r²SCAN gives AgCu3O2 (Cmce) (+1% biaxial strain in the (001) plane) a computed band gap of 0.73 eV.
PBE0 predicts that Sn$_3$SSe$_5$ (P3m1) has a computed band gap of 1.87 eV. Measurements on Sn3SSe5 (alloy, P-3m1) find an optical gap of 1.41 eV (300 K, piezoreflectance).
HSEsol gives a sheet of BiGe2SbS5 (+2.25% biaxial strain in its plane) a computed band gap of 0.81 eV.
HSE gives GeSiN2O (P1) (P1 order with 62% unlike pairs) a computed band gap of 5.09 eV.
PW91 gives Mo$_6$SbTe$_8$ (R$\bar{3}$) a computed band gap of 0.00 eV.
WC predicts that PtAuCu$_2$Zn$_4$ (Pmmm) has a computed band gap of 0.00 eV.
GGA-PBEsol predicts that Hf$_2$TiO$_6$ (P$\bar{3}$m1) has a computed band gap of 1.85 eV.
GGA-PBEsol predicts that ScInAl2N4 (Imma) (Imma order with 46% unlike pairs) has a computed band gap of 1.83 eV.